First-principles data

DFT-PBEsol run on BiNbO4 in P-1 finished: unit-cell edge length a = 5.518 Å, cell length b = 7.638 Å, unit cell dimension c = 7.850 Å [experiment: a = 5.538, b = 7.618, c = 7.932 Å (single crystal, single-crystal X-ray diffraction, on the paper's own axes)]
DFT-r2SCAN run on Ti3Zn2Ga in C2/m, Cd substituting for Ga, 1 in 6 finished: unit-cell edge length a = 4.006 Å, cell length b = 12.02 Å, unit cell dimension c = 3.843 Å, average of the 12 shortest interatomic distances from the doping site = 2.841 Å, volumetric strain based on volume per atom = 1.068 %
DFT-r2SCAN run on Cu2 Mn1 O5 in C2/m, #12 finished: unit-cell edge length a = 9.246 Å, cell length b = 6.447 Å, unit cell dimension c = 8.157 Å
DFT-HSE06 run on rutile MgF2, bismuth substitutional on magnesium, on 1 of 8 sublattice sites finished: unit-cell edge length a = 4.749 Å, unit cell dimension c = 3.208 Å, average of the 6 shortest interatomic distances from the doping site = 2.367 Å, volumetric strain based on volume per atom = 9.922 %